Simulation summary

| formula | symmetry | system | functional | remark | result | observed |
|---|---|---|---|---|---|---|
| Au2 In1 | I4/mmm | - | PBEsol | - | density of states within about 0.2 eV of the Fermi level 0.325 states/eV per atom; shear modulus (Hill average) 18.96 GPa; Young's modulus (Hill average) 53.92 GPa; elastic constant C11 115.1 GPa; elastic constant C12 99.16 GPa; elastic constant C13 108.4 GPa | - |
| Co2 Mo1 Si3 | Pmc2₁ | - | PBE | - | largest spin moment on one atom 0.360 μB | - |
| Cr5Te8 | P-3m1 | at 0.5 GPa | PBE | - | density of states within about 0.4 eV of the Fermi level 0.438 states/eV per atom; spin polarisation near the Fermi level 64.61 %; largest spin moment on one atom 3.054 μB | - |
| Y2TaNbO8 | P2 | - | r2SCAN | - | lattice constant a 5.116 Å; lattice constant b 5.447 Å; lattice constant c 5.311 Å; density 6.542 g/cm³; mean distance to the nearest neighbour 1.974 Å; β of the conventional cell 96.15 ° | - |
| cesium selenide | P6₃/mmc | under 2 GPa pressure | PBE | - | mean electron effective mass 0.31 electron masses | - |
| trigonal K₃NaSe₂O₈ | - | under uniaxial strain of +3% in the [11̄00] direction | r2SCAN | - | lowest optical phonon at the zone centre (negative if imaginary) 32.52 cm⁻¹; mean electronic relative permittivity 2.410; long-wavelength refractive index (mean over directions) 1.552 | - |
| O1 Ta1 Te1 | Pmn2₁ | under 7.5 GPa pressure | PBE | - | density of states within about 0.2 eV of the Fermi level 0.574 states/eV per atom | - |
| Ga1 In1 N1 Sb1 | R3m | - | PW91 | - | lowest optical phonon at the zone centre (negative if imaginary) 58.00 cm⁻¹ | - |
| GeSi4C5 | P3m1 | - | PBEsol | - | volume 10.7 Å³ per atom | - |
| Al1 Cu3 | P4/mmm | - | PBE | - | calculated band gap 0.00 eV | - |
| rock-salt lutetium monosulfide | - | - | PET-OMAD-S (machine-learned potential) | - | shear modulus (Hill average) 31.36 GPa; Young's modulus (Hill average) 86.35 GPa; elastic constant C11 244.4 GPa; elastic constant C12 52.88 GPa; elastic constant C44 11.39 GPa; Poisson's ratio (Hill average) 0.377 | - |
| Nb1 S5 Ta1 | I4mm | - | PBEsol | - | lattice constant a 6.434 Å; lattice constant c 11.35 Å; density 3.068 g/cm³; mean distance to the nearest neighbour 2.310 Å; shortest distance from S to its first shell of neighbours 2.263 Å; longest distance from S to its first shell of neighbours 2.347 Å | - |
| Co1 Ni2 Si4 Ti1 | Pm | - | PBEsol | - | lattice constant a 5.630 Å; lattice constant b 2.862 Å; lattice constant c 6.214 Å; density 5.581 g/cm³; mean distance to the nearest neighbour 2.337 Å; β of the conventional cell 90.72 ° | - |
| Cu7 Ge1 Si1 | P3m1 | - | PBE | - | density of states within about 0.2 eV of the Fermi level 0.252 states/eV per atom | - |
| LaScO3 | P3m1 | on the lattice of LaLuO3 | HSE06 | - | calculated smallest direct gap 5.147 eV | unstrained LaScO3 (Pnma): band gap 6.0 eV (onset of optical conductivity) |
| NdVO3 | Pm-3m | - | MACE-MPA-0 (machine-learned potential) | - | volume 12.2 Å³ per atom | volume 11.77 Å³/atom (diffraction) |
| H6 Mg2 Os1 | Fm3̄m | ε_biax = -1% in the (111) plane | PW91 | - | volume 8.1 Å³ per atom | - |
| Pb2BiNbO6 | Amm2 | - | r2SCAN | - | formation energy -1.78 eV per atom | - |
| Bi2 Br2 O1 S1 | P4̄m2 | - | PBE+D3(BJ) | - | formation energy -0.83 eV per atom | - |
| Ag1 Al1 Co1 | I4mm | under uniaxial strain of -1.6% in the [001] direction | rev-vdW-DF2 | - | volume 13.8 Å³ per atom | - |
| bismuth sulfide | R3̄m | ε_biax = +1.5% in the (0001) plane, all other strains zero | GW (G₀W₀@PBE) | - | calculated band gap 1.11 eV | unstrained Bi2S3 (phase not stated): band gap 1.3 eV (direct, approximate) |
| Mg3ZnO4 | Cmmm | +1.2% biaxial strain in the (001) plane | PBEsol | - | longest distance from Mg to its first shell of neighbours 2.138 Å; strain normal to the (001) plane -0.616 % | - |
| Ba2 O6 Sn1 Zr1 | P4/mmm | ε_biax = +2.4% in the (110) plane | HSE06@PBE | - | calculated band gap 4.80 eV | unstrained BaZr0.5Sn0.5O3 (alloy, Pm-3m): band gap 4.2 eV (UV-vis diffuse reflectance at room temperature) |
| Al2 As1 P1 | Cm | - | PBEsol | - | calculated band gap 1.31 eV | - |
| SbFeNi2O6 | R3 | +2% biaxial strain in the (0001) plane, other dimensions held | PBE | - | largest spin moment on one atom 1.519 μB; mean in-plane stress, positive in tension 7.950 GPa | - |
| Si1 Sn1 | Pm3̄m | - | GFN1-xTB (tight binding) | - | volume 17.2 Å³ per atom | - |
| CaSnF6 | R-3 | - | PBE | - | mean electron effective mass 0.79 electron masses | - |
| S2 Se2 Sn1 Zr1 | Pm | ε_biax = +3.6% in the (100) plane | LDA | - | volume 23.9 Å³ per atom | - |
| hexagonal titanium diboride | - | ε_biax = -3% in the (112̄0) plane | r2SCAN | without LO-TO splitting | highest zone-center phonon frequency 973 cm⁻¹ | - |
| TaMoRe2 | P2/m | - | PET-MAD-S 1.6 (machine-learned potential) | - | volume 15.6 Å³ per atom | - |
| MgZn3O4 | P3m1 | -2% uniaxial strain along [0001] | PBEsol | - | mean transverse strain 0.659 % | - |
| Cd3 Mg3 Sb4 | P4̄2m | under 3 GPa pressure | PBE+D4 | - | calculated band gap 0.00 eV | - |